First-principles data

formula  symmetry  system  functional  result  observed
monoclinic V2Mo2C3  C2/m, no. 12  -  DFT-r2SCAN  volume 10.6 Å³/atom  -
tetragonal spinel cupric chromite  -  -  G0W0@HSE06  spin-conserving E_g^dir (G0W0/HSE06) 2.82 eV; CBM exchange splitting (G0W0, HSE06 starting point) 1.60 eV; QP energy gap E_g from HSE06-based G0W0 2.69 eV; valence band edge spin splitting (HSE06+G0W0) 1.15 eV  -
NiAs-type titanium monosulphide  -  -  DFT-r2SCAN  compression modulus 146 GPa  -
tetragonal Sr2Ca2As2O  I4/mmm, no. 139  (001) surface plane  r2SCAN+rVV10  surface energy per unit area 0.61 J m-2  -
triclinic SrY2Si3O10  P-1, no. 2  -  DFT-r2SCAN  mass density 4.11 g/cm^3; decomposition energy (negative if stable) -5 meV per atom; E_coh per atom 6.72 eV per atom  -
orthorhombic La2InSi2  Pbam, no. 55  -  DFT-r2SCAN  formation enthalpy -0.77 eV per atom  -
orthorhombic Zr2NbH6  Immm, no. 71  -  DFT-r2SCAN  relative mass loss Δm/m_0 for the first H2 release step 0.36 %  -
orthorhombic Ba2CeMnO5  Cmc2_1, no. 36  -  r2SCAN+U  largest site-resolved magnetic moment 3.96 Bohr magnetons; magnetization 0.00 T; magnetic energy difference ΔE = E_other − E_FM (lowest-energy other order) -28 meV per magnetic atom  -
monoclinic KLi2(OH)3  P2_1/m, no. 11  -  DFT-HSE06  computed E_gap 6.62 eV  -
hexagonal Ti3PbC2  P6_3/mmc, no. 194  -  DFT-r2SCAN  mass density 7.58 g/cm^3; decomposition energy (negative if stable) -17 meV per atom; E_coh per atom 6.16 eV per atom; electronic DOS g(E_F) 0.34 per eV per atom  -
tetragonal Mg2Pt  I4/mcm, no. 140  (211) surface plane  DFT-r2SCAN  work function Φ 3.90 eV  -
cubic KLiBaZnF6  F-43m, no. 216  -  DFT-r2SCAN  magnetic moment 0.00 μB/atom  -
tetragonal barium trisulfide  P-42_1m, no. 113  -  DFT-r2SCAN  computed E_gap 1.77 eV  BaS3 (P-421m): band gap = 2.51 eV (nanostructure, diffuse reflectance)
YAl3N4  Cm  (10-1) surface  DFT-r2SCAN  surface energy per unit area 1.43 J m-2  -
CsCl-type potassium bromide  -  -  diffusion Monte Carlo on cohesion (with LDA's fixed nodes, against r2SCAN)  ΔE_coh (DMC − DFT) 0.12 eV per atom  -
orthorhombic ordered CuTe0.75S0.25  Pmm2, no. 25  -  r2SCAN+rVV10  volume 21.0 Å³/atom  -
Fe17O18  P-1  -  DFT-HSE06  formation enthalpy -1.52 eV per atom  -
γ-lithium iron dioxide  -  element: Fe  PBEsol+U+V  average linear-response Hubbard U 6.00 eV; mean extended Hubbard parameter V for metal–ligand pairs (linear response) 1.02 eV; d character of the VBM (PBEsol+U+V) 16 %  -
monoclinic ZnCrO(PO4)  C2/c, no. 15  -  r2SCAN+U  mass density 4.22 g/cm^3; decomposition energy (negative if stable) 54 meV per atom  -
HfTiN2  R-3m  -  DFT-r2SCAN  Allen-Dynes logarithmic average frequency ω_ln calculated with the r2SCAN functional 26.7 meV; λ_L (clean limit, r2SCAN) 37 nm; intrinsic coherence length ξ_0 from r²SCAN 51 nm; superconducting gap variation over the Fermi surface (r2SCAN) 49 %; r2SCAN-calculated λ × mean-squared phonon energy 1079 meV²  -
cubic V2MoRe  Fm-3m, no. 225  -  DFT-r2SCAN  mass density 11.38 g/cm^3; decomposition energy (negative if stable) -12 meV per atom; E_coh per atom 5.95 eV per atom; electronic DOS g(E_F) 0.46 per eV per atom  -
orthorhombic Mn2AsO2(PO4)  Pnma, no. 62  -  r2SCAN+U  formation enthalpy -2.08 eV per atom  -
zinc blende gallium mononitride  -  -  r2SCAN+rVV10  magnetic moment 0.00 μB/atom  -
monoclinic Cs3Co2F9  C2/c, no. 15  -  DFT-HSE06  magnetic moment 0.00 μB/atom  -